RhAgGeS4 (space group Imma) / r²SCAN / lattice constant a 7.197 Å / lattice constant b 7.270 Å / lattice constant c 10.06 Å
NiVSi (space group P3m1) / GGA-PBEsol / lattice constant a 3.785 Å / lattice constant c 9.672 Å
LiH3N3C3O3Cl (space group R3m) / HSE / lattice constant a 7.714 Å / lattice constant c 10.04 Å; vs lab value: a = 7.708, c = 9.448 Å (synchrotron powder X-ray diffraction)
Pd9Ta2Mg (space group P4/mmm) / r²SCAN / lattice constant a 3.929 Å / lattice constant c 11.82 Å
NiPd2 (space group I4/mmm) / GGA-PBEsol / lattice constant a 2.707 Å / lattice constant c 10.88 Å / density 11.31 g/cm³ / mean distance to the nearest neighbour 2.570 Å / shortest distance between two atoms 2.570 Å
Co2Fe5 (space group R-3m) / GGA-PBEsol / lattice constant a 3.965 Å / lattice constant c 16.99 Å / density 8.550 g/cm³ / mean distance to the nearest neighbour 2.420 Å / shortest distance between two atoms 2.417 Å
3R-niobium diselenide, bismuth replacing selenium (site 1 of 2), 1 in 32 / r²SCAN+D3(BJ) / lattice constant a 3.444 Å / lattice constant c 19.39 Å / mean distance from the doped site to its 3 nearest neighbours 3.058 Å / change in volume per atom 0.451 %
WYN3 (space group P2_1/m) / r²SCAN / lattice constant a 5.713 Å / lattice constant b 3.632 Å / lattice constant c 7.925 Å
Ba2GaTe4 (space group P21/m) / r²SCAN / lattice constant a 8.176 Å / lattice constant b 6.793 Å / lattice constant c 9.890 Å
Ba4AgZn (space group P4/mmm), Pd substituting for Ag, 25% Pd / r²SCAN / lattice constant a 4.123 Å / lattice constant c 15.23 Å / mean distance from the doped site to its 8 nearest neighbours 3.422 Å / change in volume per atom -1.524 %
NaTePO5 (space group P-1), fluorine replacing oxygen (site 5 of 5), 1 in 20 / HSE / lattice constant a 5.835 Å / lattice constant b 6.660 Å / lattice constant c 6.848 Å / mean distance from the doped site to its nearest neighbour 1.604 Å / change in volume per atom 2.245 %
Nb3Ti3Si4 (space group Amm2) / r²SCAN / lattice constant a 3.473 Å / lattice constant b 9.447 Å / lattice constant c 9.405 Å
AuKRbSb (space group P2_1/m), calcium replacing rubidium, 1 in 8 / r²SCAN / lattice constant a 6.443 Å / lattice constant b 6.700 Å / lattice constant c 6.790 Å / mean distance from the doped site to its 15 nearest neighbours 3.880 Å / change in volume per atom -2.282 %
alpha-TeVO4 / r²SCAN / lattice constant a 5.110 Å / lattice constant b 4.938 Å / lattice constant c 12.67 Å / density 5.244 g/cm³ / mean distance to the nearest neighbour 1.837 Å / β of the conventional cell 106.1 °; vs lab value: a = 4.34, b = 13.494, c = 5.445 Å (monoclinic beta, 10 K, synchrotron powder XRD, on the paper's own axes)
ZrLiCsF6 (space group P312) / HSE / lattice constant a 5.505 Å / lattice constant c 6.517 Å / density 3.350 g/cm³ / mean distance to the nearest neighbour 2.133 Å / shortest distance between two atoms 2.014 Å
CoCa2C2N2 (space group C2/c), copper replacing cobalt, 1 in 4 / r²SCAN / lattice constant a 10.99 Å / lattice constant b 7.297 Å / lattice constant c 4.934 Å / mean distance from the doped site to its 4 nearest neighbours 2.048 Å / change in volume per atom 0.950 %
ferric titanate (space group C2/c), vanadium replacing titanium, 1 in 4 / r²SCAN / lattice constant a 10.10 Å / lattice constant b 4.992 Å / lattice constant c 7.007 Å / mean distance from the doped site to its 6 nearest neighbours 1.937 Å / change in volume per atom -0.620 %
MgNi2O4 (space group C2/m), Ge substituting for Ni (site 1 of 3), 1 in 8 / r²SCAN / lattice constant a 10.11 Å / lattice constant b 5.801 Å / lattice constant c 5.822 Å / mean distance from the doped site to its 6 nearest neighbours 1.899 Å / change in volume per atom 1.044 %
Y3PdAg2 (space group P-3m1), Li substituting for Pd, 1 in 6 / r²SCAN / lattice constant a 5.078 Å / lattice constant c 6.227 Å / mean distance from the doped site to its 8 nearest neighbours 3.187 Å / change in volume per atom 0.903 %
Au3NbZr4 (space group P4/mmm) / r²SCAN / lattice constant a 3.311 Å / lattice constant c 14.56 Å
Sn2Ag3Au4 (space group C2/m) / r²SCAN / lattice constant a 8.960 Å / lattice constant b 4.357 Å / lattice constant c 8.861 Å / density 13.22 g/cm³ / mean distance to the nearest neighbour 2.891 Å / β of the conventional cell 101.5 °
epsilon-Fe2N-type ditungsten carbide, cadmium replacing tungsten, 1 in 18 / r²SCAN / lattice constant a 5.239 Å / lattice constant c 4.787 Å / mean distance from the doped site to its 3 nearest neighbours 2.303 Å / change in volume per atom 1.411 %
Sb2S2Se (space group C2/m) / r²SCAN+D3(BJ) / lattice constant a 14.63 Å / lattice constant b 3.830 Å / lattice constant c 9.528 Å
V3Te (space group Pm-3n), chromium replacing vanadium, 1 in 24 / r²SCAN / lattice constant a 4.876 Å / mean distance from the doped site to its 14 nearest neighbours 2.829 Å / change in volume per atom -0.406 %
InGa4NAs4 (space group R3m) / r²SCAN / lattice constant a 3.918 Å / lattice constant c 47.84 Å
GaPd4La (space group Cmmm) / r²SCAN / lattice constant a 5.608 Å / lattice constant b 8.744 Å / lattice constant c 4.440 Å
thallium hexafluoroantimonate (space group C2/m) / GGA-PBEsol / lattice constant a 8.302 Å / lattice constant b 7.024 Å / lattice constant c 5.821 Å / density 4.699 g/cm³ / mean distance to the nearest neighbour 2.020 Å / β of the conventional cell 113.6 °
yttrium disilicide (space group P6/mmm) / r²SCAN / lattice constant a 4.079 Å / lattice constant c 3.984 Å; vs lab value: a = 3.85, c = 4.14 Å (AlB2 type)
Sn2BeMgAs4 (space group I-4) / r²SCAN / lattice constant a 5.810 Å / lattice constant c 11.77 Å / density 4.769 g/cm³ / mean distance to the nearest neighbour 2.415 Å / mean distance from Sn to its 4 nearest neighbours 2.629 Å
Sn2Ge2SeTe3 (space group Cm), bromine replacing tellurium (site 3 of 3), 16.7% Br / r²SCAN (remark: doubtful: the cells may differ in a second way, such as a distortion that only some of them made, so their differences needn't come from the stated change) / lattice constant a 14.04 Å / lattice constant b 4.472 Å / lattice constant c 7.654 Å / change in volume per atom -0.223 %
ZrFr4Te4 (space group Fmm2) / HSE / lattice constant a 11.21 Å / lattice constant b 11.21 Å / lattice constant c 15.62 Å / density 5.058 g/cm³ / mean distance to the nearest neighbour 3.292 Å / mean distance from Zr to its 4 nearest neighbours 2.744 Å
Ga3Cu2Zr2 (space group P2_1/m) / r²SCAN / lattice constant a 4.037 Å / lattice constant b 6.497 Å / lattice constant c 8.939 Å